Computed values

Q: What does r²SCAN+U give for LaCuO3 (R-3c)?
A: The volume is 11.5 Å³ per atom.
In the lab, it shows a volume of 11.54 Å³/atom (diffraction).